Computed values

compound; space group; case; method; remark; result; experimental value
Ga4TeSe3; P3m1; sulfur replacing selenium (SSe) (site 2 of 3), site fraction 1/12; HSE06@PBE; doubtful; theoretical widest band gap in the vicinity of the Fermi level 1.271 eV; -
zirconium diselenide; P21/c; tantalum replacing zirconium (TaZr), Ta doping level: 12.5%; hybrid DFT (HSE06); doubtful; theoretical widest band gap in the vicinity of the Fermi level 0.469 eV; undoped ZrSe2 (1T, P-3m1): band gap 1.2 eV
WMoS2Se2; P3m1; tantalum replacing tungsten (TaW), site fraction 1/4; GFN1-xTB (tight binding); -; "theoretical widest band gap in the vicinity of the Fermi level 0.978 eV; theoretical energy gap between occupied and unoccupied states 0.000 eV"; WMoS2Se2 (alloy, P63/mmc): optical gap 1.74 eV (nanostructure, UV-Vis absorbance)
marcasite-type osmium diphosphide; -; -; hybrid DFT (HSE06); -; "theoretical widest band gap in the vicinity of the Fermi level 1.489 eV; theoretical energy gap between occupied and unoccupied states 1.489 eV"; optical gap 1.2 eV (at 300 K, by optical reflectance, on a polycrystal)
Sc3Al2N5; C2/m; -; PBE0; -; "theoretical widest band gap in the vicinity of the Fermi level 2.274 eV; theoretical energy gap between occupied and unoccupied states 2.274 eV"; -
SnGe2O6; C2; bismuth replacing tin (BiSn), site fraction 1/4; r²SCAN+D3(BJ)-ATM; -; "theoretical widest band gap in the vicinity of the Fermi level 1.622 eV; theoretical energy gap between occupied and unoccupied states 0.672 eV"; -
Mg2GeSiN4; I-4; -; HSE06@PBE; -; "theoretical widest band gap in the vicinity of the Fermi level 4.814 eV; theoretical energy gap between occupied and unoccupied states 4.814 eV"; -
GeSi3O8; P2/m; neutral Ge vacancy, 48-atom cell; DFT (r2SCAN); doubtful: the moment doesn't fit the electron count, so bands are partly filled on this k-mesh; "theoretical widest band gap in the vicinity of the Fermi level 4.457 eV; theoretical energy gap between occupied and unoccupied states 0.000 eV"; -
SnCSi14; P-42m; -; DFT (r2SCAN); -; "theoretical widest band gap in the vicinity of the Fermi level 0.308 eV; theoretical energy gap between occupied and unoccupied states 0.308 eV"; -
WMo3Te8; P-6m2; -; DFT (LDA); -; "theoretical widest band gap in the vicinity of the Fermi level 0.708 eV; theoretical energy gap between occupied and unoccupied states 0.708 eV"; -
3C-silicon carbide; F-43m; tin replacing silicon (SnSi), site fraction 1/16; DFT (LDA); -; "theoretical widest band gap in the vicinity of the Fermi level 1.430 eV; theoretical energy gap between occupied and unoccupied states 1.430 eV"; undoped SiC (cubic 3C zincblende, F-43m): band gap 2.4 eV
InGaAl2P4; Pm; neutral phosphorus antisite on the gallium site (PGa), periodic cell with 32 atoms; HSE06@PBE; -; "theoretical widest band gap in the vicinity of the Fermi level 0.884 eV; theoretical energy gap between occupied and unoccupied states 0.884 eV"; -
SnSi13; R3; -; DFT (r2SCAN); -; "theoretical widest band gap in the vicinity of the Fermi level 0.770 eV; theoretical energy gap between occupied and unoccupied states 0.770 eV"; -
Ge2SiN4; Cc; neutral silicon antisite on the germanium site (SiGe) (site 2 of 2), periodic cell with 28 atoms; B3LYP; -; "theoretical widest band gap in the vicinity of the Fermi level 4.592 eV; theoretical energy gap between occupied and unoccupied states 4.592 eV"; -
indium monotelluride; -; lead replacing indium (PbIn) in a sheet, Pb doping level: 25%; r²SCAN+D3(BJ); -; "theoretical widest band gap in the vicinity of the Fermi level 0.666 eV; theoretical energy gap between occupied and unoccupied states 0.000 eV"; -
antimony telluride; -; nanosheet; hybrid DFT (HSE06); -; "theoretical widest band gap in the vicinity of the Fermi level 1.070 eV; theoretical energy gap between occupied and unoccupied states 1.070 eV"; -
MoS2; -; sheet; WC; -; "theoretical widest band gap in the vicinity of the Fermi level 1.580 eV; theoretical energy gap between occupied and unoccupied states 1.580 eV"; -
Ga3Al4P2As5; Cm; tin replacing aluminum (SnAl) (site 1 of 4), Sn doping level: 12.5%; revPBE; -; "theoretical widest band gap in the vicinity of the Fermi level 1.246 eV; theoretical energy gap between occupied and unoccupied states 0.000 eV"; -
Ga3AlPAs3; P1; zinc replacing aluminum (ZnAl), site fraction 1/4; DFT (LDA); -; "theoretical widest band gap in the vicinity of the Fermi level 0.408 eV; theoretical energy gap between occupied and unoccupied states 0.000 eV"; -
Si3Ge3N8; Pm; selenium replacing nitrogen (SeN) (site 2 of 8), Se doping level: 6.25%; DFT (r2SCAN); -; "theoretical widest band gap in the vicinity of the Fermi level 1.788 eV; theoretical energy gap between occupied and unoccupied states 0.000 eV"; -
Tl3VSe4; I-43m; As substituting for Se, 25% As; DFT-PBEsol; -; "theoretical widest band gap in the vicinity of the Fermi level 0.260 eV; theoretical energy gap between occupied and unoccupied states 0.000 eV"; -
baddeleyite-type hafnium oxide; -; nitrogen replacing oxygen (NO) (4-fold site), N doping level: 12.5%; PBE0; -; "theoretical widest band gap in the vicinity of the Fermi level 2.922 eV; theoretical energy gap between occupied and unoccupied states 2.371 eV; net μ_spin per cell 1 μ_B; highest spin magnetic moment among all atomic sites 0.512 μ_B"; undoped HfO2 (monoclinic, P21/c): band gap 5.7 eV
HgInAlTe4; I-4; neutral aluminum antisite on the indium site (AlIn), periodic cell with 35 atoms; PBE+D3(BJ); -; "theoretical widest band gap in the vicinity of the Fermi level 1.155 eV; theoretical energy gap between occupied and unoccupied states 1.155 eV"; -
bismuth oxyselenide; I4/mmm; neutral oxygen vacancy (VO), periodic cell with 25 atoms; HSE06@PBE; -; "theoretical widest band gap in the vicinity of the Fermi level 1.038 eV; theoretical energy gap between occupied and unoccupied states 1.038 eV"; -